monoclinic NbO7Si2Zr (C2, monoclinic) by LDA (remark: doubtful: it includes the strain energy of another functional's geometry) -> ΔEf -3.07 eV per atom
trigonal O6Sc3Y (P3m1, trigonal) by r²SCAN -> computed smallest valence-to-conduction band gap at the same k-point 4.456 eV
orthorhombic Cs2NbO6Ta (Imm2, orthorhombic) by GGA-PBEsol (remark: doubtful: it relaxed to a cell whose proportions differ from the given one's by over 8%) -> volume per atom 16.9 Å3/atom
orthorhombic B4NiTi (Cmmm, orthorhombic) by HISS -> density of states N(E) averaged over approximately EF ± 0.4 eV 0.189 states/eV per atom
tetragonal As2KLiMg2 (P4mm, tetragonal) by HSE -> computed smallest valence-to-conduction band gap at the same k-point 1.856 eV
B4 MgSe, ε_biax = -1.5% in the (10-10) plane by r²SCAN -> volume per atom 25.9 Å3/atom
trigonal Hf2SSe2Te (P3m1, trigonal) by r²SCAN -> density of states N(E) averaged over approximately EF ± 0.2 eV 0.125 states/eV per atom
Mo2Sn2PtS10 (P-3m1) by TM -> total magnetic moment per atom 0.02 μB/atom
ScCuPtSn (F-43m) by r²SCAN+rVV10 -> density of states N(E) averaged over approximately EF ± 0.2 eV 0.323 states/eV per atom, mean carrier speed at the Fermi energy 5.329 10⁵ m/s
B2 AlNi (Pm-3m, cubic) by vdW-DF3-opt2 -> volume per atom 11.9 Å3/atom [expt.: volume = 11.96 Å³/atom (diffraction)]
tetragonal GePtW (P4/nmm, tetragonal) by PET-OMat-S (machine-learned potential) -> lowest optical phonon frequency at Γ (imaginary shown as negative) 23.48 1/cm
trigonal MgO2Sr (P3121, trigonal), in the BaMgO2 lattice by HSE (remark: without LO-TO splitting) -> highest optical phonon frequency at Γ 572 1/cm